Calculated properties

## MnCoSn (I4mm)
r²SCAN results
volume: 15.6 Å³ per atom

## In$_2$HfBr$_2$I$_4$ (C2/m), -3% (100) biaxial strain
HSE12s results
calculated band gap: 2.59 eV

## Ge$_2$Si$_5$C (P3m1), at 6 GPa
LDA results
density of states within about 0.2 eV of the Fermi level: 0.120 states/eV per atom

## CoAu$_3$In$_3$Sn (Pmm2), NSP calculation
optPBE-vdW results
remark: doubtful: it includes the strain energy of another functional's geometry
energy relative to the ferromagnetic start: 9.17 meV per Co atom

## La$_4$MgIn$_3$ (R$\bar{3}$m)
PET-OMat-S (machine-learned potential) results
shear modulus (Hill average): 17.52 GPa
Young's modulus (Hill average): 46.22 GPa
elastic constant C11: 79.31 GPa
elastic constant C12: 30.63 GPa
elastic constant C13: 18.58 GPa
elastic constant C33: 89.41 GPa

## Cr$_8$InGa (P4/m), strained +3% in shear between [110] and [001]
PET-OMat-S (machine-learned potential) results
energy relative to the unstrained cell: 3.129 meV/atom
shear stress: 2.656 GPa

## platinum disulfide (PtS$_2$) (R$\bar{3}$m)
LDA results
volume: 21.3 Å³ per atom
experimental value: PtS2 (P-3m1): volume = 18.26 Å³/atom (diffraction)

## MgHgSe$_2$ (P$\bar{6}$m2)
HSE03 results
calculated band gap: 0.00 eV

## Hf$_2$MoSiC$_4$ (P3m1), P3m1-type order, 30% pairs of dissimilar atoms
PET-MAD-S 1.6 (machine-learned potential) results
elastic constant C44: 57.35 GPa
highest zone-centre vibration of the computed cell: 779.1 cm⁻¹
energy relative to the P3m1 order with 40% unlike pairs: -1.409 meV/atom
Poisson's ratio (Hill average): 0.317
longitudinal speed of sound in a polycrystal: 5.745 km/s
transverse speed of sound in a polycrystal: 2.973 km/s

## ZrTaV$_2$GeSi (Pm)
optB88-vdW results
density of states within about 0.4 eV of the Fermi level: 0.507 states/eV per atom

## Ta$_2$FeIr$_3$ (Cmmm)
AM05 results
density of states within about 0.2 eV of the Fermi level: 0.493 states/eV per atom

## Hf$_2$VC$_2$N (Imm2)
r²SCAN results
volume: 11.2 Å³ per atom